Computed values

- monoclinic Li$_2$La$_2$Mg$_2$Si$_3$Ge (C2): r²SCAN ΔE$_f$ -0.56 eV per atom
- cubic PdZr$_6$Sb (Pm$\bar{3}$), on the lattice of Ti6PdSb: WC (remark: doubtful) D(E) averaged from about 0.2 eV below to about 0.2 eV above E$_F$ 0.546 states/eV per atom
- triclinic Sb$_3$P (P$\bar{1}$): r²SCAN+D3(BJ) computed bandgap energy 0.00 eV
- La2YMoO6 (P1): HISS (remark: not the ground state) largest local spin magnetic moment μ$_{spin}$ 2.058 μ_B, alloy formation enthalpy from the R$\bar{3}$ parent compounds Y$_3$MoO$_6$ and La$_3$MoO$_6$ 12.26 meV per atom
- trigonal Al$_2$GaN$_3$ (P3m1), -3% uniaxial strain along [0001]: r²SCAN0 computed smallest direct gap 5.657 eV [experiment: Al2GaN3 (alloy, P63mc): band gap = 4.87 eV (film, optical transmittance and reflectance)]
- ZrAsSe (Immm): r²SCAN+SOC D(E) averaged from about 0.2 eV below to about 0.2 eV above E$_F$ 0.161 states/eV per atom
- tetragonal PtTa (P4/nmm): r²SCAN unit cell dimension a 3.345 Å, c-axis length 5.970 Å, ρ 18.69 g/cm^3, average nearest-neighbor distance ⟨d$_{NN}$⟩ 2.691 Å
- Rb2HfBr4I2 (C2/m): PBEsol Hill-averaged shear modulus G$_H$ 3.07 GPa, E$_{Hill}$ 8.36 GPa, Poisson's ratio (Voigt–Reuss–Hill average) 0.361, longitudinal sound speed in the polycrystalline material 1.739 km/s, shear sound speed (polycrystalline) 0.810 km/s
- tetragonal HfAl$_2$ZnN$_4$ (I$\bar{4}$2m): PET-MAD-S 1.6 (machine-learned potential) incompressibility 178 GPa
- TaWS3Te (P3m1), +2% uniaxial strain along [1-100]: HSE06+D3(BJ) D(E) averaged from about 0.2 eV below to about 0.2 eV above E$_F$ 0.339 states/eV per atom, E$_{strained}$ − E$_{unstrained}$ 5.066 meV per atom, uniaxial normal stress (compression negative) 4.251 GPa
- trigonal Mo$_2$ZrSiC$_4$ (P3m1): HSE12 (remark: without LO-TO splitting) highest optical phonon frequency at Γ 785 1/cm
- trigonal Zn$_3$Be$_3$S$_5$Se (P3m1): LDA (remark: doubtful: it includes the strain energy of another functional's geometry) ΔE$_f$ -0.93 eV per atom
- Nb2W (C2/m): HSE06 computed bandgap energy 0.00 eV
- tetragonal GeSi$_5$C$_6$ (P$\bar{4}$m2): PBEsol (remark: doubtful) lattice thermal conductivity in the c direction at 300 K 105.7 W/(m K)
- cubic AlAu$_2$Ce (Fm$\bar{3}$m): r²SCAN (remark: doubtful) ΔE$_f$ -0.63 eV per atom
- rhombohedral Ga$_3$BP$_4$ (R3m), +1% uniaxial strain along [0001]: rVV10 computed smallest direct gap 0.656 eV
- TiIrP (F-43m), at 2 GPa: SevenNet-0 (machine-learned potential) volume per atom 16.2 Å^3/atom
- monoclinic ScYO$_4$ (Cm), +1% biaxial strain in the (010) plane: MACE-MPA-0 (machine-learned potential) E$_{strained}$ − E$_{unstrained}$ 1.516 meV per atom, average in-plane stress (tensile positive) 2.026 GPa
- tetragonal In$_2$LuLa$_5$N$_2$ (I4/mmm): HSE06 ΔE$_f$ -0.98 eV per atom
- cubic ZnNiCoZr (F$\bar{4}$3m), +1% uniaxial strain along [111]: PET-OMat-S (machine-learned potential) (remark: without LO-TO splitting) highest optical phonon frequency at Γ 221 1/cm
- rhombohedral H$_6$O$_2$ICl (R3m): PBEsol+D3(BJ) static k value 5.0
- orthorhombic NbGaO$_4$ (Pnc2): r²SCAN ρ 5.895 g/cm^3, average nearest-neighbor distance ⟨d$_{NN}$⟩ 1.914 Å, unit cell dimension a 4.913 Å, unit cell dimension b 4.658 Å, c-axis length 5.580 Å, mean Ga-site bond distance (CN = 6) 1.998 Å
- trigonal Al$_4$In$_2$P$_3$As$_3$ (P3m1): r²SCAN ρ 3.874 g/cm^3, average nearest-neighbor distance ⟨d$_{NN}$⟩ 2.435 Å, unit cell dimension a 4.041 Å, c-axis length 19.86 Å, mean As-site bond distance (CN = 4) 2.516 Å
- monoclinic Bi$_2$Ba$_2$O$_2$TeS$_2$ (C2/m): HSE06 volume per atom 27.7 Å^3/atom